HfTeH2 (space group R3m, #160)
functional: HSE06
calculated E_gap: 0.80 eV

FeSc2Mg3 (space group P4/mmm, #123)
functional: AM05
volume: 19.8 A^3/atom

ZnCdMg2O4 (space group P-4m2, #115), (001) plane strained biaxially by +3%
functional: sX-LDA
calculated direct band gap: 2.791 eV

Ag4RuTi3 (space group P4/mmm, #123), lattice fixed to that of Ti3RuPd4
functional: AM05
magnetization M: 0.05 μ_B/atom

CoSi (cobalt monosilicide) (space group Pnma, #62)
functional: MACE-MPA-0 (machine-learned potential)
remark: without LO-TO splitting
ω_max(Γ): 377 1/cm
measured: CoSi (P213): highest zone-centre phonon = 420 cm⁻¹ (single crystal, infrared reflectivity)

CuPtAg (space group P4/nmm, #129)
functional: EAM (force field)
remark: doubtful: it relaxed to a cell whose proportions differ from the given one's by over 8%; without LO-TO splitting
ω_max(Γ): 251 1/cm

CdMn2NAs (space group Cmcm)
functional: PBEsol+DMFT
maximum long-time d-shell magnetic moment in the paramagnetic phase: 1.899 Bohr magnetons
instantaneous d-shell moment (maximum over sites): 2.679 Bohr magnetons
ratio of the quasiparticle effective mass to the band mass: 4.106

AlGaPdLa (space group R3m, #160)
functional: r2SCAN
basal-plane ρe-ph at room temperature: 24.98 μΩ·cm
phonon-limited electrical resistivity ρc at room temperature: 83.77 μΩ·cm
electron-phonon coupling strength λ: 0.463
electron mean free path (EMFP) at room temperature: 5.740 nm